[r²SCAN] Au2CuSn4 [C2/m], +1.5% biaxial strain in the (010) plane: longest Cu–neighbour distance in the first coordination sphere = 2.745 Å, out-of-plane strain normal to (010) = -1.524 %
[PBEsol] Fe2Rh5Pt [I4/mmm], +3% biaxial strain in the (001) plane, other dimensions held: electronic density of states near the Fermi level (within about 0.2 eV) = 1.008 states/eV per atom, spin polarization ratio near the Fermi energy = 18.77 %, largest single-site spin moment (m_max) = 3.070 Bohr magnetons, total energy per atom referenced to zero strain = 38.30 meV per atom, average in-plane stress (σ_xx + σ_yy)/2 (tensile > 0) = 14.22 GPa
[PBEsol] CuGa2Te4 [I-42m], started as I-42m: bulk modulus K = 37 GPa
[HSE06] rock salt niobium carbide [Fm-3m]: calculated band gap = 0.0 eV; vs measured: band gap = 0 eV (a metal, no gap)
[rev-vdW-DF2] orpiment (arsenic trisulfide): average volume per atom = 23 Å³ per atom; vs measured: volume = 23.14 Å³/atom (diffraction)
[r²SCAN] InNiF3 [Pm-3m]: net spin moment = 0.0 μB/atom
[GFN1-xTB (tight binding)] 36H-silicon carbide, +0.5% biaxial strain in the (0001) plane: calculated minimum direct energy gap = 2.927 eV; vs measured: unstrained SiC (3C, F-43m): smallest direct gap = 6.0 eV (298 K)
[PBEsol+DMFT] 2H-NbS2 [P63/mmc]: maximum long-time d-shell magnetic moment in the paramagnetic phase = 0.242 Bohr magnetons, largest unscreened (instantaneous) d-shell local moment = 1.691 Bohr magnetons, quasiparticle mass enhancement = 1.172
[LDA] GaBN2 [P-4m2], -1% uniaxial strain along [110] (remark: doubtful: the result may have an error that comes from the set-up or the analysis): m_e* = 0.46 m_0
[r²SCAN] ScRhSnAl4 [P4/mmm], +1% biaxial strain in the (100) plane: electronic density of states near the Fermi level (within about 0.2 eV) = 0.304 states/eV per atom, total energy per atom referenced to zero strain = 2.646 meV per atom, average in-plane stress (σ_xx + σ_yy)/2 (tensile > 0) = 2.264 GPa
[r2SCAN-L] V6CrGe [Pm-3], at 3 GPa: electronic density of states near the Fermi level (within about 0.2 eV) = 0.828 states/eV per atom
[MACE-MPA-0 (machine-learned potential)] Mg2Cd2ZnSe5 [R3m]: average volume per atom = 22 Å³ per atom
[r²SCAN] YIr2Si2 [P4/nmm], +2.4% uniaxial strain along [001], other dimensions held: calculated band gap = 0.0 eV; vs measured: unstrained YIr2Si2 (P4/nmm): band gap = 0 eV (a metal, no gap)
[WC] La4Y4SnGe3S2 [Amm2] (remark: doubtful: it includes the strain energy of another functional's geometry): E_form = -1.0 eV/atom
[mBEEF] UGeSe [I4/mmm], +1.5% uniaxial strain along [001]: net spin moment = 0.7 μB/atom
[optPBE-vdW] Fe7Ni [Pmmm], -2.25% biaxial strain in the (001) plane, other dimensions held: net spin moment = 2.1 μB/atom